First-principles data

[HSE] ceria (CeO2) (space group Fm-3m), on the r2SCAN structure: calculated bandgap = 3.5 eV; vs expt.: band gap = 3.2 eV (approximate value)
[BEEF-vdW] Cs2Sb (space group Pnma, No. 62): volume per atom = 53 Å^3/atom; vs expt.: volume = 46.27 Å³/atom (diffraction)